DFT results

According to rVV10, HfVPt₂Se₈ (P2/m, No. 10) (collinear AFM, moments changing sign from one (100) plane to the next) has a V/N of 23 Å³/atom.
At the PBEsol level, Pb₂CdSn₃S₆ (C2/m, No. 12) (-1% [100] uniaxial strain) shows an energy relative to the unstrained structure of 0.740 meV/atom and an applied uniaxial stress (σ > 0 for tension) of -0.938 GPa.
At the PBEsol level, UCr2 (Imma) shows a density of states N(E) averaged over approximately E_F ± 0.2 eV of 1.622 states/eV per atom.
According to WC, Ta₅Ni (P4/mmm, No. 123) has a density of states N(E) averaged over approximately E_F ± 0.2 eV of 1.185 states/eV per atom.
At the rVV10 level, Pt₂Se₃ (R3̄m, No. 166) shows a compression modulus of 71 GPa.
According to r2SCAN, HgSnAs₂ (Cm, No. 8) has a formation energy per atom of 0.0 eV/atom.
At the HSE03 level, chalcopyrite BeGeN₂ shows a computed E_g of 4.2 eV. In experiments on BeGeN2 (Pmc21), the band gap is 4.9 eV (powder, diffuse reflectance).
At the r2SCAN level, chalcopyrite CuBSe₂ (I4̄2d, No. 122) (biaxially strained by +1% in the (100) plane) shows an absorption edge at α = 10 μm⁻¹ of 2.653 eV, a R at 589 nm of 30.32 %, a real part of the complex refractive index at 589 nm of 3.450, an extinction coefficient κ (λ = 589 nm) of 0.005, a real part of the complex refractive index at 193 nm of 2.693 and an extinction coefficient κ (λ = 193 nm) of 1.776.
At the MACE-MPA-0 (machine-learned potential) level, CdZr₃N (Cmcm, No. 63) shows a formation energy per atom of -0.8 eV/atom.
According to HSE06+D3(BJ), C₂₀H₁₀N₄O₂ (P1̄, No. 2) has a computed minimum direct energy gap of 1.825 eV and a m_h* (harmonic average over directions) of 2.861 mₑ.
According to optB88-vdW, hexagonal Mg₂Ni (+0.75% [112̄0]/[11̄00] shear strain) has a density of states N(E) averaged over approximately E_F ± 0.4 eV of 0.491 states/eV per atom.
At the MEAM (force field) level, L12 TiPt₃ (Pm3̄m, No. 221) (+1% [001] uniaxial strain) shows a V/N of 15 Å³/atom. Experimentally, unstrained TiPt3 (Pm-3m) has a volume of 14.80 Å³/atom (diffraction).
According to PBEsol, elpasolite cesium sodium scandium chloride (biaxially strained by +1% in the (001) plane) has a V/N of 29 Å³/atom.
At the SevenNet-l3i5+D3(BJ) (machine-learned potential) level, KCdCO₃H (P6̄m2, No. 187) (remark: without LO-TO splitting) shows a maximum zone-center phonon frequency (no LO-TO splitting) of 1429 1/cm.
According to r2SCAN, V4Co5Sb5 (I-4) has a formation energy per atom of -0.3 eV/atom.
At the r2SCAN+D3(BJ) level, C₈H₁₆N₂O₈S₂ (P1̄, No. 2) (at 4 gigapascals) shows a longest center-to-vertex distance in the N coordination polyhedron of 1.035 Å and a relative volume change of -11.46 %.